Simulation summary

According to r2SCAN+U, Br5 Cs2 F1 V2 (Amm2, #38) has an energy of formation of -1.83 eV per atom.

At the DFT-PBE level, ordered Hf0.5Ti1.5Mo (Imm2, #44) shows a net moment of 0.00 μB per atom.

According to DFT-r2SCAN, YPdZn (P-62m) has a density of 7.40 g/cm³, an energy above competing phases of 13 meV/atom, a cohesive energy of 3.99 eV/atom and a states at Fermi level of 0.72 per eV per atom.

At the DFT-HSE06 level, F5 Th1 Tl1 (P2_1/m, #11) shows a calculated band gap of 5.46 eV.

According to r2SCAN+U, Mn2 Mo1 O6 Ti1 (P1, #1) has a density of 5.14 g/cm³.

According to DFT-r2SCAN, As1 K1 Mn4 S3 (P4/mmm, #123) has a density of 3.18 g/cm³ and a cohesive energy of 3.80 eV/atom.

According to derived from the RPA on formation and cohesion (on PBEsol's orbitals), Ba1 Sn1 (Cmcm, #63) has a formation energy of a compound per Ba atom by the RPA of -1.64 eV.

According to DFT-r2SCAN, Zr6CoHgSe (P-6) has an energy of formation of -0.50 eV per atom.

At the DFT-HSE06 level, Br1 Sb1 Sr2 (R-3m, #166) shows a calculated band gap of 1.61 eV.

At the DFT-r2SCAN level, Au1 Br2 Rb1 (I4/mcm, #140) shows an energy of formation of -1.09 eV per atom.

According to DFT-r2SCAN, Au3 Cs4 F13 (C2, #5) has an energy of formation of -2.03 eV per atom.

At the DFT-PBEsol level, Ag1 O1 Rb1 (I4/mmm, #139) shows an energy of formation of -0.77 eV per atom.

At the r2SCAN+U level, Cl6 Co4 O1 (F-43m, #216) shows a density of 3.01 g/cm³.

At the r2SCAN+rVV10 level, LaBiO2Te (Pnma) shows an energy above competing phases of 19 meV/atom.

According to DFT-r2SCAN, Li8Bi2O7 (C2/m) has a volume of 11.9 Å³ per atom.

According to r2SCAN+D4, As2 O3 (Pna2_1, #33) has a volume of 16.5 Å³ per atom. As measured, As2 O3 (P21/c) has a volume of 15.41 Å³/atom (diffraction).

At the the filling of voids (a learned potential's choice of filling) level, Cr3 Fe2 K2 O9 (P-3m1, #164) (element: K) shows a K atoms taken up per formula unit of 1.

At the DFT-r2SCAN level, Al4 Cr1 (I4/m, #87) shows a density of 3.53 g/cm³, an energy above competing phases of 58 meV/atom, a cohesive energy of 3.67 eV/atom and a states at Fermi level of 0.44 per eV per atom.

At the DFT-r2SCAN level, Ti4H7 (P-43m) shows a calculated band gap of 0.00 eV.

At the r2SCAN+rVV10 level, CuAu-ordered AgInSe2 shows a bulk modulus of 55 GPa. When AgInSe2 (chalcopyrite, I-42d) is measured, the bulk modulus is 42 GPa.

According to r2SCANh, Bi1 I1 O2 Ra1 (Cmcm, #63) has an energy of formation of -1.96 eV per atom.

According to DFT-r2SCAN, Cu1 Fe1 O3 Se1 Sr2 (P4/nmm, #129) has an energy of formation of -2.08 eV per atom.

At the the RPA on formation and cohesion (on PBE's orbitals) level, N2 Na1 Nb1 (R-3m, #166) shows a formation energy by the RPA of -0.82 eV per atom and a cohesive energy by the RPA of 5.18 eV per atom.

According to DFT-r2SCAN, Co1 Ge1 Na1 O4 (Cmc2_1, #36) has a net moment of 0.00 μB per atom.

According to DFT-r2SCAN, Mo2 Si6 W1 (C222, #21) has a density of 7.55 g/cm³, an energy above competing phases of 42 meV/atom and a states at Fermi level of 0.006 per eV per atom.

At the r2SCAN+U level, Li2 Ni3 O8 Rh1 (C2/m, #12) shows a density of 5.11 g/cm³, an energy above competing phases of 14 meV/atom and a states at Fermi level of 0.32 per eV per atom.

At the r2SCAN+U, with Eu²⁺ and U = 5 eV level, EuICl (P4/nmm) shows a position of the lowest empty 4f level by r2SCAN+U of 11.0 eV and a position of the highest filled 4f level by r2SCAN+U of 0.5 eV.

At the r2SCAN+U level, Li5MnO6 (C2/m) shows a largest atomic moment of 2.41 μB, a magnetisation of 0.70 T, a size of the spin polarisation at Fermi level of 100 % and a lead of parallel spins over the best other order of 34.8 meV per magnetic atom.

At the r2SCAN linear response, Monte Carlo level, Cs1 Fe1 Mn1 P2 (Cmme, #67) (transition: Néel) shows a Néel temperature by linear response of 446 K.

According to DFT-r2SCAN, orthorhombic OsB2 (Pmmn) has a volume of 9.2 Å³ per atom. When it is measured, the volume is 9.14 Å³/atom (diffraction).

At the DFT-r2SCAN level, monoclinic double perovskite Sr2LuTaO6 shows a calculated band gap of 3.36 eV.

At the DFT-r2SCAN level, Ni1 P1 Si1 (P2_13, #198) shows a calculated band gap of 0.00 eV.